Calculated properties

Calculations on ScCo₂Sn in Fm-3m, cubic with HSE03 (remark: doubtful; without LO-TO splitting) yield a highest zone-center phonon frequency of 258 cm-1.

With LDA, we obtain for MgCdO2 in R3m (remark: doubtful) a mean electronic relative permittivity of 4.693 and a long-wavelength refractive index (mean over directions) of 2.166.

Calculations on TaNbWMo in I4/mmm, tetragonal ((001) plane strained biaxially by -1%) with r2SCAN yield a strain normal to the (001) plane of 0.926 %.

With optB88-vdW, we obtain for YIr in P6₃/mmc, hexagonal a volume of 22.9 Å³/atom. Measurements on YIr (Pm-3m) find a volume of 19.65 Å³/atom (diffraction).

With PET-OMat-S (machine-learned potential), we obtain for Zr₃MoPd₂Si₃ in Amm2, orthorhombic a formation energy of -0.89 eV/atom.

With r2SCAN, we obtain for Hg₂Cd₄S₃Se₃ in P3m1, trigonal a formation energy of -0.59 eV/atom.

Calculations on CoGe (cobalt monogermanide) in Pnma, orthorhombic with PBEsol+DMFT yield a largest lasting moment of a d shell in the paramagnet of 0.205 μB, a largest instantaneous moment of a d shell of 1.376 μB and a mass enhancement of the quasiparticles of 1.424.

Calculations on LiF (lithium fluoride) in P6₃/mmc, hexagonal with r2SCAN yield a volume of 9.2 Å³/atom. Experimentally, LiF (Fm-3m) has a volume of 8.17 Å³/atom (diffraction).

With LDA, we obtain for ZrTe2 in R-3m a density of states within about 0.2 eV of the Fermi level of 0.318 states/eV per atom.

With PBEsol, we obtain for NbGe₂ (niobium digermanide) in Fddd, orthorhombic a phonon-limited resistivity at 300 K of 40.5 μΩ cm. In the lab, NbGe2 (P6222) shows a resistivity of 118 μΩ cm (298 K).

With rev-vdW-DF2, we obtain for Ti₆In₂N in P4/mmm, tetragonal a density of states within about 0.2 eV of the Fermi level of 1.219 states/eV per atom.

With TPSSh, we obtain for wolframite-type indium orthovanadate in P2/c, monoclinic a calculated band gap of 2.58 eV.